LiMgPdPb (F-43m) by LDA => calculated electronic band gap 0.00 eV
K2Li2HfS4 (C2/m) by HSE06 => atomic volume 21.4 Å³ per atom
Ag4Mg5In (P4/mmm) by vdW-DF-cx => mean density of states in a window of roughly ±0.2 eV centred on EF 0.281 states/eV per atom
Ba2CoPtN (P4/mmm), at a pressure of 6 GPa by OFR2 => mean density of states in a window of roughly ±0.4 eV centred on EF 0.347 states/eV per atom, highest spin moment of any atom 0.938 Bohr magnetons
FeCo8 (I4/mmm) by EAM (force field) => incompressibility 170 GPa
ordered W0.75Mo0.25S2 (Imm2), biaxially strained by -3% in the (010) plane, cell otherwise fixed by rev-vdW-DF2 (remark: doubtful) => electron effective mass 0.46 m_e
HfNbS4 (P-3m1), +1.6% uniaxial deformation along [1-100] by SCAN => calculated electronic band gap 0.00 eV
Sc2In2SeS5 (Cm) by rev-vdW-DF2 => atomic volume 23.9 Å³ per atom
TaCu5 (Cmmm) by r²SCAN+D3(BJ)-ATM => formation enthalpy 0.17 eV/atom
Y4CGa2 (I4/mmm) by GGA-PBEsol (remark: without LO-TO splitting) => highest-frequency Γ mode without LO–TO splitting 457 cm⁻¹
Mo3Sb (Pm-3n), biaxial ε∥ = +3%, (001) plane by MS-B86bl => calculated electronic band gap 0.00 eV
ordered Mg0.5Cd0.5Se (P-4m2) by SevenNet-0 (machine-learned potential) => Voigt–Reuss–Hill shear modulus 15.87 GPa, isotropic Young's modulus in the Voigt–Reuss–Hill (VRH) scheme 42.57 GPa, single-crystal elastic constant C11 71.55 GPa, single-crystal elastic constant C12 26.68 GPa, single-crystal elastic constant C13 38.18 GPa, single-crystal elastic constant C33 54.20 GPa
alpha-sodium monouranate by r²SCAN => lowest zone-centre optic mode frequency (negative when imaginary) 57.81 cm⁻¹, mean electronic dielectric constant ε∞ 3.577, directionally averaged long-wavelength refractive index 1.891
Ga4Al4P5As3 (P3m1) by PET-OMat-S (machine-learned potential) => single-crystal elastic constant C44 36.84 GPa, Poisson's ratio from the Hill-averaged bulk and shear moduli 0.248, HV (empirical estimate) 6.588 GPa, longitudinal sound speed in the polycrystalline material 5.982 km s⁻¹, speed of sound (shear waves, polycrystal) 3.465 km s⁻¹, Debye temperature from elastic constants 409.3 K
Ag4SiGeS6 (Cm), at a pressure of 2 GPa by TPSS => harmonic mean of the directional hole effective masses 0.955 m_e
MnIr2 (C2/m) by AM05 (remark: not the ground state; doubtful) => mean density of states in a window of roughly ±0.2 eV centred on EF 0.960 states/eV per atom
Co3Pd (P-6m2), FM spin arrangement by GGA-PBEsol => formation enthalpy 0.09 eV/atom
V7Ru (Im-3m) by HSE06 => lowest zone-centre optic mode frequency (negative when imaginary) 168.0 cm⁻¹
Rh7Ag (Fm-3m) by r²SCAN+rVV10 => atomic volume 14.0 Å³ per atom
Sb2B2P3As (P3m1) by GGA-PBEsol => single-crystal elastic constant C33 125.6 GPa, single-crystal elastic constant C44 8.06 GPa, Poisson's ratio from the Hill-averaged bulk and shear moduli 0.311
tantalum monoboride (TaB) (Fm-3m) by GGA-PBEsol => incompressibility 269 GPa [expt.: TaB (Cmcm): bulk modulus 302 GPa (compression measurement)]
MnGeI4 (C2/m) by LDA => net magnetic moment μ 0.83 μB/atom
ordered In0.875Al0.125Sb (Pmm2) by OFR2 (remark: doubtful: it includes the strain energy of another functional's geometry) => formation enthalpy 0.00 eV/atom
B4AlP3Sb2 (Imm2) by PET-MAD-S 1.6 (machine-learned potential) => incompressibility 122 GPa
FePd2Co5 (I4/mmm), at a pressure of 1.5 GPa by GGA-PBEsol (remark: doubtful) => lattice constant c 14.01 Å
Li8TeSe3O16 (P2) by mBJ => calculated electronic band gap 4.30 eV
LaTiNbO6 (P-31c) by HSE06 (remark: doubtful) => electron effective mass 2.48 m_e
CoAlGe (P4/nmm) by GGA-PBEsol => crystal density 6.335 g/cc, mean nearest-neighbour (NN) spacing 2.446 Å, lattice parameter along the a axis 3.884 Å, lattice constant c 5.511 Å, average distance from the Al site to its 10 nearest neighbors 2.637 Å
BaSrSc4O8 (P-31m) by HSE06 => crystal density 3.773 g/cc, mean nearest-neighbour (NN) spacing 2.080 Å, lattice parameter along the a axis 5.788 Å, lattice constant c 8.081 Å, average distance from the Sc site to its 4 nearest neighbors 1.975 Å
C4H9NO4Se (Pc), at a pressure of 1.5 GPa by rVV10 => harmonic mean of the directional hole effective masses 1.810 m_e
K2PdF3Cl (Amm2) by GGA-PBEsol => incompressibility 21 GPa
LaNiO2 (P4/mmm), +0.8% uniaxial deformation along [001] by optPBE-vdW => mean density of states in a window of roughly ±0.2 eV centred on EF 0.321 states/eV per atom, mean Fermi velocity ⟨vF⟩ 4.635 10⁵ m/s, near-EF spin polarization -13.25 %, highest spin moment of any atom 0.145 Bohr magnetons